First-principles data

Formula & Symmetry & Case & Method & Work function φ [eV] & experimental value \\
\hline
(21-31)-oriented omega-phase Zr surface & - & - & r2SCAN & 3.4 & Zr (phase not stated): work function 4.1 eV (polycrystal, Richardson value with fitted prefactor, thermionic emission) \\
(111)-oriented Co2C surface & Pnnm & - & r2SCAN & 5.0 & - \\
(112)-oriented KFe2GeN surface & Cmcm & - & r2SCAN & 3.0 & - \\
(20-1)-oriented monoclinic Cr3Te4 surface & - & - & r2SCAN & 4.8 & Cr3Te4 (C2/m): work function 5.49 eV (film, 7 nm, synchrotron photoemission) \\
(151)-oriented MnCoB3 surface & Cmcm & - & r2SCAN & 4.8 & - \\
(131)-oriented TiTa2C2 surface & C2/c & - & r2SCAN & 3.9 & - \\
CaPt2In7 & I4/mmm & (116) surface & r2SCAN+rVV10 & 4.1 & - \\
(210)-oriented Ni4GeB surface & P2_1/m & spin polarization neglected & r2SCAN & 5.0 & - \\
(100)-oriented ErPbH surface & P4/nmm & - & r2SCAN+rVV10 & 3.2 & - \\
(13-41)-oriented ordered W0.875Mo0.125 surface & R-3m & - & r2SCAN & 4.3 & - \\
(201)-oriented Ti6PtSb surface & Pm-3 & - & r2SCAN & 3.9 & - \\
(100)-oriented NaCl-type LaTe surface & - & - & r2SCAN & 2.8 & - \\